When ordered Hf0.75Zr0.25S2 in P2/m, #10 is calculated with HSE06@PBE, the computed band gap is 1.69 eV.
When a nanosheet of ordered WS1.5Se0.5 (both in-plane lattice constants changed by +1%) is calculated with PW91, the hole mass (harmonic mean over directions) is 2.338 m_e.
We ran HSE06@PBE on PbZnSSe in R3m, #160 (constrained to the CdZnSSe lattice) and found that its computed smallest direct gap is 1.733 eV.
We ran DFT (PBE) on SnSi7 in P-43m and found that its shear modulus (Hill average) is 53.41 GPa, its Young's modulus (Hill average) is 130.6 GPa, its elastic constant C11 is 133.1 GPa, its elastic constant C12 is 51.20 GPa and its elastic constant C44 is 63.81 GPa.
When Ge2ZrSnO6 in P4/mmm, #123 (under 8 GPa pressure) is calculated with DFT (r2SCAN), the volume is 12.9 Å³ per atom.
When BaHfAg2Sb4 in P4mm is calculated with DFT (PBEsol), the volume is 26.0 Å³ per atom.
When PbTe3S in Cm, #8 is calculated with hybrid DFT (HSE06), the computed band gap is 0.00 eV.
We ran PET-MAD-S 1.6+D3(BJ) (machine-learned potential) on 6H-germanium carbide (initial space group P63mc, form 1) and found that its transverse speed of sound in a polycrystal is 5.037 km/s and its elastic Debye temperature is 725.5 K.
When 2H-niobium disulfide (under 4 GPa pressure) is calculated with GFN1-xTB (tight binding), the volume is 15.3 Å³ per atom.
When ordered Ba0.5Sr0.5ZrO3 in Amm2, #38 ((001) plane strained biaxially by +0.5%) is calculated with DFT (PBEsol), the energy relative to the unstrained cell is 0.593 meV/atom and the mean in-plane stress, positive in tension is 1.509 GPa.
When Ru2CoCuAl2 in P4/mmm, #123 (constrained to the Ru2IrCuAl2 lattice) is calculated with DFT (PBE), the computed band gap is 0.00 eV.
We ran DFT (PBEsol) on SiAl6 in C2/m, #12 and found that its formation energy is 0.04 eV per atom.
When InAl2P3 in Cmc21, #36 ((001) plane strained biaxially by -0.75%) is calculated with HSE06@PBE, the computed smallest direct gap is 2.772 eV.
We ran PET-OMat-S (machine-learned potential) on HfMoN2 in P-6m2, #187 and found that its elastic constant C44 is 171.2 GPa, its Poisson's ratio (Hill average) is 0.247, its longitudinal speed of sound in a polycrystal is 6.855 km/s, its transverse speed of sound in a polycrystal is 3.976 km/s and its elastic Debye temperature is 592.0 K.
When zinc-blende CdS in F-43m (-3% biaxial strain in the (001) plane) is calculated with DFT (PBE), the computed smallest direct gap is 0.994 eV. In experiments on unstrained CdS (β, zincblende, F-43m), the band gap is 2.5 eV.
We ran DFT (r2SCAN) on Rb2NaCo3F12 in C2/m, #12 and found that its net magnetic moment is 0.22 μB per atom.
When Fe2RuNi2 in R-3m, #166 is calculated with MACE-MPA-0 (machine-learned potential), the shear modulus (Hill average) is 67.37 GPa, the Young's modulus (Hill average) is 178.5 GPa, the elastic constant C11 is 286.4 GPa, the elastic constant C12 is 121.4 GPa, the elastic constant C13 is 103.0 GPa and the elastic constant C33 is 299.6 GPa.
We ran PET-OMAD-S (machine-learned potential) on WNbAlN3 in P-62c, #190 and found that its shear modulus (Hill average) is 77.57 GPa, its Young's modulus (Hill average) is 213.5 GPa, its highest zone-centre vibration of the computed cell is 794.1 cm⁻¹ and its energy relative to the P-6 order is 10.26 meV/atom.
We ran DFT (r2SCAN) on HfSnS3O in Cm, #8 (+2.4% uniaxial deformation along [010]) and found that its mean electron effective mass is 0.42 electron masses.
We ran DFT-LDA on cubic perovskite cesium calcium fluoride (remark: without LO-TO splitting) and found that its highest zone-center phonon frequency is 411 cm⁻¹.
We ran DFT (PBE) on CoFe in Cmmm, #65 and found that its net magnetic moment is 2.18 μB per atom. In the lab, Fe0.5Co0.5 (Pm-3m) shows a saturation moment per atom of 2.42 μB (magnetization).
When hexagonal pentamolybdenum trisilicide is calculated with DFT (PBE), the volume is 14.6 Å³ per atom. Experiment gives Mo5Si3 (I4/mcm) a volume of 14.17 Å³/atom (diffraction).
We ran DFT (PBEsol) on cubic potassium manganese fluoride and found that its formation energy is -2.54 eV per atom.
We ran PET-OMat-S (machine-learned potential) on Hf3Zr in Pmm2 (+2.4% biaxial strain in the (010) plane) and found that its lowest optical phonon at the zone centre (negative if imaginary) is 66.10 cm⁻¹.
When lanthanum yttrium oxide in P3m1, #156 is calculated with DFT (PBE), the elastic constant C33 is 141.1 GPa, the elastic constant C44 is 62.37 GPa, the Poisson's ratio (Hill average) is 0.383, the longitudinal speed of sound in a polycrystal is 5.184 km/s, the transverse speed of sound in a polycrystal is 2.261 km/s and the elastic Debye temperature is 306.8 K.
When Ga4N3P in P3m1, #156 is calculated with DFT (r2SCAN), the volume is 13.3 Å³ per atom.
When Au9Ag2CuIn3 in P3m1 is calculated with MACE-MPA-0 (machine-learned potential) (remark: without LO-TO splitting), the highest zone-center phonon frequency is 172 cm⁻¹.
When ordered Ga0.5Al0.5N in P3m1, #156 ((0001) plane strained biaxially by +2%) is calculated with DFT (PBEsol), the computed smallest direct gap is 2.148 eV.
When LaYPt4Si4 in Cmmm, #65 (-0.5% uniaxial deformation along [100]) is calculated with DFT (PBEsol), the volume is 17.8 Å³ per atom.
We ran SevenNet-l3i5 (machine-learned potential) on Ga6AlP2As5 in Cm, #8 (-1% uniaxial deformation along [100]) and found that its energy relative to the unstrained cell is 0.466 meV/atom and its uniaxial stress, positive in tension is -0.643 GPa.
When ordered LuTa0.5Nb0.5O4 in Immm, #71 (+1.2% uniaxial deformation along [001]) is calculated with DFT (PBEsol) (remark: doubtful), the mean electron effective mass is 0.95 electron masses.
We ran PET-OMat-S (machine-learned potential) on Zr4CAs4 in I4/mmm, #139 and found that its lowest optical phonon at the zone centre (negative if imaginary) is 23.52 cm⁻¹.